1. tetragonal ZnBiNO [P4/nmm], at 12 gigapascals: r2SCAN-L volume per atom 12.7 Å3/atom
2. rhombohedral Sn2Ge3Se2Te3 [R-3m]: DFT (PBEsol) formation energy per atom -0.20 eV atom⁻¹
3. orthorhombic MnAl6, uniaxial strain ε = -0.75% along [001]: TM D(E) averaged from about 0.4 eV below to about 0.4 eV above E_F 0.348 states/eV per atom, total energy per atom referenced to zero strain 0.467 meV atom⁻¹, axial stress under uniaxial loading (tensile positive) -1.366 GPa
4. trigonal Sc2AuGa3 [P3m1], sheared by +1.8% between the [0001] and [11-20] axes: PET-MAD-S 1.6 (machine-learned potential) total energy per atom referenced to zero strain 1.193 meV atom⁻¹, shear stress τ 1.140 GPa
5. SO2 [Aea2], +0.8% uniaxial strain along [100]: HSE06+BSE binding energy of the lowest zero-momentum exciton 4.129 eV, E_opt (first bright exciton) 3.657 eV, strong-absorption edge at α = 10 × 10⁴ cm⁻¹ 3.628 eV
6. zinc blende MnTe, (111) in-plane biaxial strain of +1.5%, no out-of-plane cell relaxation: MS-PBEl max. atomic spin moment m_s 4.465 Bohr magnetons; vs lab value: unstrained MnTe (NiAs type, P63/mmc): ordered moment 5 μB (for Mn)
7. rhombohedral Pt3Te2 [R32]: HSE06 hybrid DFT D(E) averaged from about 0.2 eV below to about 0.2 eV above E_F 0.253 states/eV per atom
8. FeSi-type PtAl: DFT (PBEsol) volume per atom 14.4 Å3/atom
9. trigonal MgHfF6 [P-31c]: r2SCAN meta-GGA (remark: doubtful: two programs disagree under PBEsol) formation energy per atom -4.05 eV atom⁻¹
10. In3PAs2 [Imm2], -1.6% biaxial strain in the (001) plane: DFT (PBEsol) volume per atom 26.9 Å3/atom
11. cubic CsPbCl3: r2SCAN meta-GGA volume per atom 36.5 Å3/atom; vs lab value: volume 35.22 Å³/atom (diffraction)
12. orthorhombic PdCuPSeS [Cmc21]: SevenNet-0 (machine-learned potential) (remark: doubtful: it relaxed to a cell whose proportions differ from the given one's by over 8%) lowest q = 0 optical phonon frequency ν_opt (minus sign if imaginary) 51.96 cm^-1